DFT results

In experiments on Ti2Cd (I4/mmm), the volume is 18.36 Å³/atom (diffraction). We ran HISS on tetragonal Ti₂Cd (space group I4/mmm, tetragonal) and found that its atomic volume is 18.1 Å3/atom.